First-principles data

Crystal, Space group, Case, Theory, Result, experiment
Al1 In1 N2, #115, external pressure of 3 GPa, PBEsol+D3, calculated smallest direct gap 1.364 eV, "Al0.5In0.5N (alloy, wurtzite, P63mc): optical gap 2.56 eV (film, sputtered on sapphire, degenerate n-type 10^20-10^21 cm-3, Burstein-Moss shifted)"
Mg1 O2 Zn1, #31, -, r2SCAN meta-GGA, calculated smallest direct gap 2.286 eV, "Mg1 O2 Zn1 (alloy, P63mc): band gap 4.5 eV (film)"
Mg3 N1 Sb1, #221, external pressure of 10 GPa, HSE06 hybrid DFT, calculated smallest direct gap 1.548 eV, "Mg3 N1 Sb1 (Pm-3m): smallest direct gap 1.3 eV (film, 295 K, optical absorption onset)"
Mg1 Se4 Zn3, #160, -, B1WC, calculated smallest direct gap 2.360 eV, -
O2 Sc2 Se1, #164, -3% [0001] uniaxial strain, HSE06 hybrid DFT, "calculated smallest direct gap 3.105 eV; energy relative to the unstrained cell 8.362 meV/atom; uniaxial stress, positive in tension -6.095 GPa", -
Bi2 Ca1 O6 Sn1, #146, +1% [11-20] uniaxial strain, HSE06 hybrid DFT, calculated smallest direct gap 4.477 eV, -
As2 Ga7 Sb5, #160, external pressure of 4 GPa, PBE0+SOC, calculated smallest direct gap 0.715 eV, -
Ca1 N2 Zr1, #166, -, HSE06 hybrid DFT, calculated smallest direct gap 2.157 eV, -